DFT results

Experimentally, SnF2 (P212121) has a = 4.989, b = 5.139, c = 8.478 Å (powder, diffraction, on the paper's own axes). Experimentally, unstrained SnF2 (monoclinic, C2/c) has a density of 4.8749 g/cm³ (single crystal, 293 K, buoyancy). Calculations on orthorhombic SnF2 (uniaxial strain ∥ [100]: -2%) with rev-vdW-DF2 yield an a-axis lattice constant of 4.578 Å, a b-axis lattice constant of 5.441 Å, a lattice parameter c of 8.234 Å, a calculated density of 5.074 g/cm^3, a mean nearest-neighbour (NN) spacing of 2.148 Å and a shortest bond length from Sn to its first coordination sphere of 2.142 Å.
With PBE, we obtain for In3Ni3Sr (Pmmn) an a-axis lattice constant of 4.219 Å, a b-axis lattice constant of 7.662 Å and a lattice parameter c of 8.506 Å.